When monoclinic Sr2YNbO6 (P21/c, #14) is calculated with r2SCAN, the calculated Eg is 3.84 eV. Experimentally, Sr2YNbO6 (P21/c) has a band gap of 3.9 eV (powder, diffuse reflectance). When cubic Ba2ZnPoO6 (Fm-3m, #225) is calculated with HSE06, the calculated Eg is 0.73 eV. We ran r²SCAN+rVV10 on triclinic CsSe3S3 (P-1, #2) and found that its calculated Eg is 1.36 eV. When Ga3AlO6 (R3) is calculated with HSE06, the calculated Eg is 5.27 eV. As measured, Al0.5Ga1.5O3 (alloy, monoclinic beta, C2/m) has a band gap of 5.15 eV (film, XPS energy loss onset). When tetragonal EuCdZn6Ni8(CN)32 (I-4, #82) is calculated with HSE06, the calculated Eg is 2.20 eV. When (CPSF6)(C2PF6)(C2SF6)14 (P1) is calculated with r²SCAN+rVV10, the calculated Eg is 1.25 eV. We ran HSE06 on tetragonal BaSrCuSF3 (P4/nmm, #129) and found that its calculated Eg is 2.96 eV. We ran HSE06 on triclinic NaMn11Ge11O32(CO4) (P1, #1) and found that its calculated Eg is 2.01 eV. We ran HSE06 on orthorhombic TlLa2BiO7 (Imma, #74) and found that its calculated Eg is 1.71 eV. When trigonal BaPb2O3 (P-3, #147) is calculated with HSE06, the calculated Eg is 2.95 eV. We ran r2SCAN on Ni5Pt4 (I4/mmm) and found that its calculated Eg is 0.00 eV. When Rh2O3(II)-type In2O3 is calculated with HSE06, the calculated Eg is 2.53 eV. When In2O3 (Ia-3) is measured, the band gap is 2.8 eV (indirect). When cubic Rb2KBiO3 (P213, #198) is calculated with HSE06, the calculated Eg is 4.13 eV. We ran HSE06 on cubic Ba8Al12O25 (P-43m, #215) and found that its calculated Eg is 1.17 eV. We ran PBEsol on orthorhombic Ca2Cu2Ga (Immm, #71) and found that its calculated Eg is 0.00 eV. We ran HSE06 on monoclinic LiNbO2 (Cm, #8) and found that its calculated Eg is 1.45 eV. When Na2ZnSiSe4 (I-42m) is calculated with HSE06, the calculated Eg is 2.98 eV. When trigonal K2CaMg5Sn4Sb6O30 (P3, #143) is calculated with HSE06, the calculated Eg is 4.40 eV. We ran G0W0 with spin-orbit coupling on cubic Tl2HfCl6 (Fm-3m, #225) and found that its calculated Eg is 6.24 eV. When monoclinic CuNbF8 (P21/c, #14) is calculated with HSE06, the calculated Eg is 3.85 eV. When orthorhombic Pb2Ti3O8 (Pbam, #55) is calculated with HSE06, the calculated Eg is 4.01 eV. When Be24C9N4 (I4/mmm) is calculated with HSE06, the calculated Eg is 2.41 eV. We ran HSEsol on Ba2LuHfHO5 (P4/mmm) and found that its calculated Eg is 4.86 eV. We ran HSE06 on V16Mo16O87Se (Cm) and found that its calculated Eg is 1.29 eV.